Simulation summary

DFT (LDA) predicts that W₂TaS₄Te₂ (space group Cm) (remark: doubtful: it includes the strain energy of another functional's geometry) has a ΔHf of -0.8 eV/atom. DFT (LDA) predicts that the (010) facet of InScN₂ (space group Pmc2₁) (12.2-Å-thick slab) has an ionization potential of 5.6 eV. v2-sregTM gives the (100) facet of AgAuPdSc (space group I-4m2) (8.0-Å-thick slab) a DOS within ~0.2 eV of EF of 0.774 states/eV per atom. DFT (r2SCAN) gives the (001) facet of monoclinic Co₂NiSe₄ (10.5-Å-thick slab) an electron work function of 5.3 eV. DFT (LDA) predicts that the (10-10) facet of NiZr₂P₂ (space group P6₃/mmc) (9.7-Å-thick slab) has an electron work function of 3.6 eV. PET-OMat-S (machine-learned potential) predicts that Sc₆Te₃SeS₂ (space group C2/m) has a Hill-averaged shear modulus GH of 39.73 GPa, a Hill Young's modulus EH of 101.2 GPa, a Voigt-Reuss-Hill Poisson ratio ν_VRH of 0.274, a longitudinal wave velocity of the polycrystalline aggregate of 5.043 km s⁻¹, an aggregate shear-wave velocity VS of 2.816 km s⁻¹ and a Debye temperature from elastic wave velocities of 333.2 K. SevenNet-l3i5+D3(BJ) (machine-learned potential) gives a Pb substitutional on P in a sheet of AlLiP₂S₆ (site fraction 1/8) a ΔE_sub of 2.5 eV. hybrid DFT (HSE06) predicts that the (10-10) facet of Co₂CdF₆ (space group P-31m) (13.4-Å-thick slab) has a net magnetic moment μ of 0.7 μB per atom. DFT (PBEsol) gives the (10-10) surface of PdPtGe (space group P63mc) (14.2 Å film) an electron work function of 4.8 eV. DFT (PBEsol) gives an O substitutional on N (site 3 of 3) in NbTi₅C₃N₃ (space group P3m1) (site fraction 1/12) a DOS within ~0.4 eV of EF of 0.335 states/eV per atom. DFT (PBEsol) predicts that a Ni substitutional on As in BaSbAs (space group P3m1) (site fraction 1/9) has a ΔE_sub of 0.5 eV. DFT (r2SCAN) gives CaGeO₃ (space group I4/mcm) a ΔHf of -2.5 eV/atom. In the lab, CaGeO3 (P-1) shows a formation enthalpy of -1280 kJ/mol, or -2.66 eV/atom (298 K, thermochemical tables). r2SCAN+D3(BJ) predicts that Au₃BaSi (space group P4/nmm) has a DOS within ~0.4 eV of EF of 0.405 states/eV per atom. DFT (PBEsol) gives Ti₅N (space group C2/c) a calculated band gap of 0.0 eV. DFT (PBEsol) predicts that an O substitutional on N in NiCN₂ (space group Cmcm) (site fraction 1/16) (remark: doubtful) has a total spin moment per cell of 0.003 μB and a largest atomic spin magnetic moment of 1.130 μB. hybrid DFT (HSE06) predicts that a N substitutional on O in ZrHf₃O (space group Pm-3m) (site fraction 1/8) has a ΔE_sub of 1.5 eV. DFT (PBEsol) predicts that Pd₂NiV₄ (space group Cmmm) has a V/N of 13 Å³/atom. DFT (LDA) predicts that neutral antisite vanadium on the Ag sublattice in VAg₃Se₄ (space group P-43m) (32-atom supercell) has a total spin moment per cell of 1.993 μB and a largest atomic spin magnetic moment of 1.104 μB. DFT (PBEsol) predicts that the (11-20) facet of RhCr₂N (space group R3m) (5.4-Å-thick slab) (remark: doubtful) has a DOS within ~0.2 eV of EF of 1.224 states/eV per atom. vdW-DF3-opt2 gives the (110) facet of Rh₇V₃ (space group C2/m) (14.5-Å-thick slab) (remark: doubtful: it includes the strain energy of another functional's geometry) a surface energy σ of 2.9 J/m2. DFT (r2SCAN) predicts that W substituting for Nb (site 1 of 2) in ZrNb2VN4 (space group Pmm2) (1 in 8) has a lattice constant a of 2.967 Å, a cell length b of 5.475 Å, a unit cell dimension c of 5.156 Å, a ⟨dNN⟩ (dopant site, 6-fold coordination) of 2.192 Å and a ΔV_atom/V_atom of -0.403 %. DFT (PBEsol) gives neutral antisite Te on the Os sublattice in OsRuTe₄ (space group P2/m) (24-atom supercell) a calculated highest occupied to lowest unoccupied eigenvalue gap of 0.000 eV. hybrid DFT (HSE06) gives a Pb substitutional on In in In₂Pd₇Ba₃ (space group C2/m) (site fraction 1/6) a DOS within ~0.4 eV of EF of 0.336 states/eV per atom. hybrid DFT (HSE06) predicts that Al₂InNP₂ (space group Imm2) has a calculated minimum direct band gap of 1.732 eV.